We ran PBE on ordered NiGe0.5Si0.5 [Pmc21, no. 26] (uniaxial [001] strain of +2%) and found that its lattice parameter along the a axis is 3.378 angstrom, its cell parameter along the b axis is 5.734 angstrom, its lattice constant c is 5.399 angstrom, its crystallographic density Dx is 6.926 g/cm3, its mean distance to the closest neighbouring atom is 2.327 angstrom and its min. Si–1NN distance is 2.299 angstrom.
We ran PBEsol on C2GaNb [P63mc, no. 186] ((11-20) in-plane biaxial strain of +3%, no out-of-plane cell relaxation) and found that its average electron effective mass is 0.37 m_0.
When a two-dimensional crystal of InS is calculated with LDA, the conduction band minimum below the vacuum level is 4.41 eV.
When AlBa2NbO6 [Fm-3m, no. 225] is calculated with PBE, the bulk modulus B is 157 GPa.
When CoNiCu [C2] (-4.5% biaxial strain in the (010) plane) is calculated with PBEsol, the maximum first-shell Co–neighbour separation r_max is 2.638 angstrom and the strain along the (010) plane normal is 4.853 %.
When GeSc4Te7 [P-3m1, no. 164] is calculated with rVV10 (remark: without LO-TO splitting), the highest-frequency Γ mode without LO–TO splitting is 236 cm-1.
When Ga3AsSb2 [Imm2] (-0.5% uniaxial strain along [010]) is calculated with BLYP, the ΔE vs. the undeformed cell is 0.178 meV/atom and the stress along the uniaxial loading direction (positive for tension) is -0.372 GPa.
We ran PBE on Li2SrTa2O7 [I4/mmm] (-1.5% uniaxial strain along [001]) and found that its lattice parameter along the a axis is 3.987 angstrom, its lattice constant c is 18.21 angstrom, its crystallographic density Dx is 6.601 g/cm3, its mean distance to the closest neighbouring atom is 2.048 angstrom, its min. O–1NN distance is 1.889 angstrom and its maximum first-shell O–neighbour separation r_max is 2.102 angstrom. When unstrained Li2SrTa2O7 (I4/mmm) is measured, a = 3.95, c = 18.2 Å (diffraction).
We ran PBEsol on Al5As6Ga [Pmm2, no. 25] (uniaxial [010] strain of +1%) and found that its average electron effective mass is 0.33 m_0.
When ordered Si0.125Ge0.875 [Pmm2, no. 25] (+1% equibiaxial strain in (001)) is calculated with MACE-MPA-0 (machine-learned potential), the volume is 23.4 Å³ per atom.
When PbS3Zr [P4mm, no. 99] is calculated with GW (G₀W₀@PBE), the calculated minimum direct band gap is 2.342 eV.
When ordered SbCl1.5Br1.5 [Pm, no. 6] is calculated with r2SCAN (remark: doubtful: it includes the strain energy of another functional's geometry), the enthalpy of formation is -0.83 eV/atom.
When CNTaZr [P4/mmm, no. 123] is calculated with r2SCAN, the bulk modulus B is 296 GPa.
When SnGe2SiO8 [P3] (at 5 GPa) is calculated with MACE-MPA-0 (machine-learned potential), the volume is 17.0 Å³ per atom.
When PdPt3SiGe3 [Pm] (+0.8% biaxial strain in the (010) plane) is calculated with r2SCAN, the N(E) within ~0.2 eV of EF is 0.234 states/eV per atom.
When Cd3SSe2 [Cm, no. 8] (uniaxial [001] strain of -0.5%) is calculated with PBEsol, the average electron effective mass is 0.07 m_0.
When CuZn2As2O8 [P-1] (+2.25% biaxial strain in the (010) plane, other dimensions held) is calculated with PBEsol (remark: doubtful), the calculated bandgap energy is 0.62 eV.
When Ge2PdPt [Pmn21, no. 31] (uniaxial [100] strain of -1%) is calculated with AM05, the N(E) within ~0.2 eV of EF is 0.273 states/eV per atom.
We ran CHGNet 0.3.0 (machine-learned potential) on CrO [P42/mmc, no. 131] (+0.8% equibiaxial strain in (001)) and found that its ΔE vs. the undeformed cell is 0.556 meV/atom and its half-trace of the in-plane stress tensor (compression negative) is 0.885 GPa.
We ran PBE+D3(BJ) on HfSSe3Sn [P3m1, no. 156] (+1% equibiaxial strain in (0001)) and found that its hole conductivity effective mass (directional harmonic mean) is 0.478 m_0, its ΔE vs. the undeformed cell is 2.032 meV/atom and its half-trace of the in-plane stress tensor (compression negative) is 1.353 GPa.
When YTaO4 [P-4m2] is calculated with r2SCAN (remark: doubtful), the average electron effective mass is 0.74 m_0.
When Cd3Pd [Pm-3m, no. 221] (+3% [001] uniaxial strain, lateral dimensions fixed) is calculated with PBEsol (remark: without LO-TO splitting), the highest-frequency Γ mode without LO–TO splitting is 149 cm-1.
We ran PBEsol on Li2MnO8V3 [P63mc, no. 186] (remark: doubtful: the gap is so narrow that the bands may be crossed or inverted) and found that its calculated bandgap energy is 0.13 eV.
When Al3As3B2Sb2 [R3m, no. 160] (under an applied pressure of 4 GPa) is calculated with PBE, the calculated bandgap energy is 0.00 eV.